Computed values

## AsGa6N3P2 (space group C222)
HISS results
calculated maximum gap around the Fermi energy: 2.162 eV
calculated energy separation between the highest filled and lowest empty states: 2.162 eV

## zinc blende ZnS
HSE06 hybrid DFT results
calculated maximum gap around the Fermi energy: 3.397 eV
calculated energy separation between the highest filled and lowest empty states: 3.397 eV
lab value: band gap = 3.84 eV (β, zincblende)

## monoclinic potassium lutetium tungstate, Zr-on-Lu substitution (Zr_Lu), 1 out of 4
GGA-PBEsol results
calculated maximum gap around the Fermi energy: 2.955 eV
calculated energy separation between the highest filled and lowest empty states: 0.000 eV

## orthorhombic silicon disulfide
r2SCAN meta-GGA results
calculated maximum gap around the Fermi energy: 3.126 eV
calculated energy separation between the highest filled and lowest empty states: 3.126 eV

## Br5RbSn2 (space group Fmmm)
HSE06 hybrid DFT results
calculated maximum gap around the Fermi energy: 3.176 eV
calculated energy separation between the highest filled and lowest empty states: 3.176 eV
lab value: Br5RbSn2 (I4/mcm): optical gap = 3.08 eV (powder, 295 K, diffuse reflectance)

## HgTeSe2 (space group C2/m)
r2SCAN+D4 results
calculated maximum gap around the Fermi energy: 0.560 eV
calculated energy separation between the highest filled and lowest empty states: 0.560 eV

## SbScTe4Tl2 (space group P2/m), Ge-on-Sb substitution (Ge_Sb), 1 out of 4
HSE06 hybrid DFT results
calculated maximum gap around the Fermi energy: 0.412 eV
calculated energy separation between the highest filled and lowest empty states: 0.000 eV

## MgS5SeZn5 (space group Pm), neutral S-site vacancy (V_S) (site 5 of 5), 24 atoms/cell
GGA-PBEsol results
calculated maximum gap around the Fermi energy: 1.671 eV
calculated energy separation between the highest filled and lowest empty states: 1.671 eV

## Al3In4N7 (space group I-4m2), Ti-on-In substitution (Ti_In) (site 1 of 2), 25% Ti doping
rev-vdW-DF2 results
calculated maximum gap around the Fermi energy: 1.226 eV
calculated energy separation between the highest filled and lowest empty states: 0.000 eV

## β-B2CaH8 (space group P4_2/m)
HSE06 hybrid DFT results
calculated maximum gap around the Fermi energy: 6.514 eV
calculated energy separation between the highest filled and lowest empty states: 6.514 eV

## Ge3Se2Sn2Te3 (space group R3m), neutral Se on the Te site (Se_Te) (next to 3 Ge), 40 atoms/cell
mBEEF results
calculated maximum gap around the Fermi energy: 0.323 eV
calculated energy separation between the highest filled and lowest empty states: 0.323 eV

## thallium(I) oxide (space group R-3m)
mTASK results
calculated maximum gap around the Fermi energy: 1.511 eV
calculated energy separation between the highest filled and lowest empty states: 1.511 eV